Computed values

compound & symmetry & system & theory & remark & result & measured \\
\hline
As₂CCs₂ & I4/mmm, tetragonal & - & PBEsol & doubtful & volume 52 Å³ per atom & - \\
Mg₄Se₅Y & I4/mmm, tetragonal & - & HSE06 & doubtful: it includes the strain energy of another functional's geometry & formation energy -1.5 eV per atom & - \\
Hf₂Se₆Sn & C2/m, monoclinic & - & B3PW91 & - & calculated smallest direct gap 1.802 eV & - \\
Bi₃In₄SbSn₄ & P4̄3m, cubic & pressurized to 1.5 GPa & r2SCAN & - & lattice constant a 7.278 Å; density 7.250 g/cm³; mean distance to the nearest neighbour 3.127 Å; shortest distance from Bi to its first shell of neighbours 3.176 Å; longest distance from Bi to its first shell of neighbours 3.176 Å; change in volume -3.634 % & - \\
Mg2HgZn2Se5 & I-4m2 & - & PBEsol & - & volume 25 Å³ per atom & - \\
As₂In₃P & I4̄m2, tetragonal & - & MN15 & - & calculated band gap 1.6 eV & As2In3P (alloy, F-43m): band gap = 0.7 eV (0 K, transmission edge and photoluminescence) \\
Al₆AsGa₂N₄Sb₃ & Cm, monoclinic & - & HSE06 & - & density of states within about 0.4 eV of the Fermi level 0.168 states/eV per atom & - \\
Br₆CsI & C2/m, monoclinic & - & WC & doubtful & mean electron effective mass 0.24 electron masses & - \\
Al₄CoFeO₈ & F4̄3m, cubic & in the unit cell of CdCoAl₄O₈ & HLE17 & - & net magnetic moment 0.5 μB per atom & - \\
C13H11Br2N2Sb & Cm & -0.8% biaxial strain in the (001) plane & r2SCAN & - & lattice constant a 7.950 Å; lattice constant b 16.45 Å; lattice constant c 5.802 Å; density 2.105 g/cm³; mean distance to the nearest neighbour 1.292 Å; shortest distance from Br to its first shell of neighbours 2.737 Å & C13H11Br2N2Sb (Cm): a = 7.781, b = 16.546, c = 5.573 Å (single crystal, 120 K, single-crystal X-ray diffraction, on the paper's own axes) \\
nevskite (BiSe) & P-3m1 & +1.5% uniaxial strain along [1-100], other dimensions held & GFN1-xTB (tight binding) & - & energy relative to the unstrained cell 1.697 meV/atom; uniaxial stress, positive in tension 1.303 GPa & - \\
D022 Al₃Zr & I4/mmm, tetragonal & - & PET-OMat-S (machine-learned potential) & - & bulk modulus 100 GPa & - \\
Ga₄SSeTe₂ & Pm, monoclinic & uniaxial strain ∥ [010]: +1% & r2SCAN+D3(BJ) & - & energy relative to the unstrained cell 0.686 meV/atom; uniaxial stress, positive in tension 0.821 GPa & - \\
C₉H₅F₃MoO₃ & P1, triclinic & - & r2SCAN+D3(BJ) & doubtful & mean electron effective mass 8.81 electron masses & - \\
Mn₄Ni₂PdRh & Cmmm, orthorhombic & pressurized to 10 GPa & r2SCAN & - & density of states within about 0.2 eV of the Fermi level 0.788 states/eV per atom; spin polarisation near the Fermi level 20.37 %; largest spin moment on one atom 3.448 μB & - \\
Al₆CrTa & P4/mmm, tetragonal & - & PBEsol & - & net magnetic moment 0.1 μB per atom & - \\
Br₃N₃W₂ & Pm, monoclinic & - & OFR2 & doubtful: it includes the strain energy of another functional's geometry & formation energy -0.3 eV per atom & - \\
Ag₇Al & Fmmm, orthorhombic & sheared by +3% between the [010] and [100] axes & EAM (force field) & - & energy relative to the unstrained cell 2.146 meV/atom; shear stress 1.350 GPa & - \\
Al₂GeMgO₆ & P3̄m1, trigonal & ε_biax = -0.8% in the (0001) plane & QSGW & - & calculated smallest direct gap 4.232 eV & - \\
WC-type TeZr & - & - & r2SCAN+rVV10 & - & density of states within about 0.2 eV of the Fermi level 0.143 states/eV per atom & - \\
Bi₃S₃Sb & P2₁/m, monoclinic & ε_biax = -2% in the (100) plane & HSE06 & - & calculated smallest direct gap 1.172 eV & - \\
O₄Pb₂Ti & I4/mmm, tetragonal & - & r2SCAN & - & volume 14 Å³ per atom & - \\
ordered TiP₀.₅Sb₀.₅ & P6₃/mmc, hexagonal & uniaxial strain ∥ [112̄0]: -1% & LDA+SOC & - & volume 17 Å³ per atom & - \\
Fe5PdNi6 & Cmmm & -4.5% uniaxial strain along [100], other dimensions held & r2SCAN & - & net magnetic moment 1.5 μB per atom & - \\